RPBE gives Li3N6O10Y13 in P4/mmm (compare: mixture) a V_RPBE of 14.01 Å^3/atom and a RPBE formation energy of -2.297 eV atom⁻¹. RPBE predicts that BiF6NaRb2 in P21/c (compare: mixture) has a V_RPBE of 20.82 Å^3/atom and a RPBE formation energy of -2.582 eV atom⁻¹. In experiments on BiF6NaRb2 (Fm-3m), the volume is 18.24 Å³/atom (diffraction). RPBE gives GaMg2 in Pnma (compare: elements) a V_RPBE of 21.08 Å^3/atom and a RPBE formation energy of -0.119 eV atom⁻¹. In experiments on GaMg2 (P-62c), the volume is 20.15 Å³/atom (diffraction) and the formation enthalpy is -35.1 kJ/mol (referred to solid Mg and solid Ga). RPBE predicts that Ca3NdO4 in Pm-3m (compare: mixture) (remark: 4f levels left out) has a V_RPBE of 15.18 Å^3/atom and a RPBE formation energy of -2.636 eV atom⁻¹. RPBE gives Ba2C6F5Sr in P-6m2 (compare: mixture) a V_RPBE of 14.18 Å^3/atom and a RPBE formation energy of -1.968 eV atom⁻¹. RPBE predicts that BaLi2O8W2 in C2/c (compare: mixture) has a V_RPBE of 18.19 Å^3/atom and a RPBE formation energy of -2.367 eV atom⁻¹. RPBE predicts that SrAg6Al4Ge2O12 in C2/m (compare: mixture) has a V_RPBE of 13.26 Å^3/atom and a RPBE formation energy of -1.716 eV atom⁻¹. RPBE predicts that Y6Bi5Te7 in C222 (compare: mixture) has a V_RPBE of 30.93 Å^3/atom and a RPBE formation energy of -1.011 eV atom⁻¹. RPBE predicts that BeGa2GeN4 in P-42m (compare: mixture) has a V_RPBE of 10.81 Å^3/atom and a RPBE formation energy of -0.339 eV atom⁻¹. RPBE gives K4Li2RbTe2 in Pnma (compare: mixture) a V_RPBE of 48.59 Å^3/atom and a RPBE formation energy of -0.675 eV atom⁻¹.